Calculated properties

Calculations on zinc-blende germanium carbide [F-43m] with rSCAN yield an average volume per atom of 11.9 Å³ per atom.

With PBEsol, we obtain for orthorhombic CsRbClI [Cmm2] a static k value of 9.2.

Calculations on an In atom occupying a Ga lattice site in cubic gallium nitride (1 of 16 replaced) with PBEsol yield a lattice parameter along the a axis of 4.526 Å, a mean dopant–neighbour distance over the 4 closest atoms of 2.113 Å and a ΔV_atom/V_atom of 1.985 %.

Calculations on CdHg4Te5 [R3m] with PBEsol yield a calculated bandgap of 0.00 eV. In experiments on Hg0.8Cd0.2Te (alloy, F-43m), the band gap is 0.16 eV (298 K, optical absorption).

With r2SCAN, we obtain for a neutral Sb vacancy defect (site 2 of 5) in triclinic ordered In0.4Ga0.6Sb [P1] (supercell size: 30 atoms, reference: pure elements) (remark: doubtful) a defect formation energy of 2.14 eV.

With PBE, we obtain for neutral P on the Al site (next to 1 As and 3 Sb) in rhombohedral Al4P2AsSb [R3m] (supercell size: 32 atoms, reference: pure elements) a defect formation energy of 1.52 eV.

Calculations on the (001) surface plane of cubic aluminum (Al) [Fm-3m] (6.0 Å thick film) with LDA yield a mean nearest-neighbor separation of 2.817 Å, a vertical distance between the film's topmost and bottommost nuclei of 4.123 Å and a shortest interatomic distance of 2.817 Å.

Calculations on monoclinic indium monosulfide (InS) [C2/m] with r²SCAN+D4 yield a calculated bandgap of 1.61 eV. In experiments on InS (β, orthorhombic, Pnnm), the band gap is 2.07 eV (indirect).

Calculations on rhombohedral cadmium chloride (CdCl2) [R-3m] with LDA yield an average electron effective mass of 0.34 m0.

Calculations on a Ca atom occupying a Rb lattice site in cubic RbCsPtI6 [F-43m] (1 of 4 replaced) with rev-vdW-DF2 (remark: doubtful) yield an energy of substitution of -0.51 eV.

Calculations on BaSrHfTiO6 [Pmmm] with AM05 (remark: doubtful) yield a hole effective mass (harmonic mean over directions) of 1.273 m0.

With MS2, we obtain for orthorhombic PdNiGe2 [Pmn21] an average DOS within approximately ±0.2 eV of the Fermi level of 0.316 states/eV per atom.

With r2SCAN, we obtain for neutral Li on the As site in tetragonal LiMnAs [P4/nmm] (supercell size: 24 atoms, reference: pure elements) (remark: doubtful: it includes the strain energy of another functional's geometry) a defect formation energy of 4.38 eV.

Calculations on monoclinic W2Mo2Te3SSe4 [Pm] with PBE+D3(BJ) yield a calculated bandgap of 0.57 eV.

Calculations on hexagonal LaFeNi4 [P-6m2] with PBE yield an average DOS within approximately ±0.4 eV of the Fermi level of 1.084 states/eV per atom, a spin polarisation in the vicinity of the Fermi level of -53.39 % and a largest single-site spin moment (m_max) of 2.680 μB. When LaFeNi4 (alloy, P6/mmm) is measured, the ordered moment is 2.11 μB (for Fe, 20 K, neutron powder diffraction).

Calculations on the (11-20) surface of Ba2OS [R-3m] (6.2 Å film) with optB86b-vdW yield an ionization energy of 3.75 eV.

Calculations on a thin (110)-oriented layer of silicon disulfide (SiS2) (~14 Å thick) with r2SCAN yield a conduction band minimum below the vacuum level of 4.26 eV.

With PBE, we obtain for the (110) orthorhombic Fe2Co surface [Cmme] (3.5 Å thick film) a magnetic moment per atom of 2.49 μB per atom.

With revPBE, we obtain for Mn3Ir [P63/mmc] an average DOS within approximately ±0.2 eV of the Fermi level of 1.067 states/eV per atom.

With r2SCAN, we obtain for a neutral N vacancy defect (next to 4 Ga and 2 Sc) in tetragonal ordered Sc0.75Ga0.25N [P4/mmm] (supercell size: 32 atoms, reference: pure elements) a defect formation energy of 2.26 eV.

Calculations on tetragonal Pb3ZrTi2O9 [P4mm] with r2SCAN yield a calculated largest energy gap near the Fermi level of 2.201 eV and a calculated energy of the lowest unoccupied state relative to the highest occupied state of 2.201 eV.

Calculations on a Cd atom occupying an In lattice site in zinc-blende indium antimonide (1 of 16 replaced) with MACE-MPA-0 (machine-learned potential) yield an energy of substitution of 0.09 eV.

With PBE+D3(BJ), we obtain for a neutral Cl interstitial in demicheleite-(Cl) (bismuth sulfochloride) [Pnma] (24-atom host supercell) a net spin magnetisation per cell of 0.926 μB and a largest single-site spin moment (m_max) of 0.227 μB.

Calculations on a neutral Ni-on-Pt antisite in PtNiSi2 [P4mm] (32-atom cell) with LDA yield an average DOS within approximately ±0.4 eV of the Fermi level of 0.263 states/eV per atom.

With PBEsol, we obtain for tetragonal HfZrGe2O8 [I-4] a calculated largest energy gap near the Fermi level of 3.835 eV and a calculated energy of the lowest unoccupied state relative to the highest occupied state of 3.835 eV.

With PBE, we obtain for a 2D sheet of HfRe2S3Se3 (remark: doubtful: the cell and its end members may not have kept one structure) a mixing energy relative to isostructural HfSSe and ReSSe sheets of -228.5 meV per atom.

Calculations on the (010) monoclinic FeNiB2 surface [P21/m] (7.5 Å thick film) with PBEsol (remark: doubtful) yield a conduction band minimum below the vacuum level of 5.29 eV.

With PBE+D3(BJ), we obtain for Sb2S3 [C2/m] an average volume per atom of 23.8 Å³ per atom. As measured, Sb2S3 (Pnma) has a volume of 24.36 Å³/atom (diffraction).

With LDA, we obtain for rock-salt ScN [Fm-3m] an average DOS within approximately ±0.2 eV of the Fermi level of 0.030 states/eV per atom.

With PBE+D3(BJ), we obtain for trigonal PtSTe [P3m1] a lattice parameter along the a axis of 3.835 Å and a lattice parameter c of 4.739 Å.

Calculations on the (010) surface of Mg2ZnSi3N6 [Cm] (4.6 Å film) with HSE06@PBE yield a conduction band minimum below the vacuum level of 3.61 eV.

Calculations on the (010) surface plane of lautite (CuAsS) (7.7 Å thick film) with PBE yield an E_vac − EF of 5.04 eV.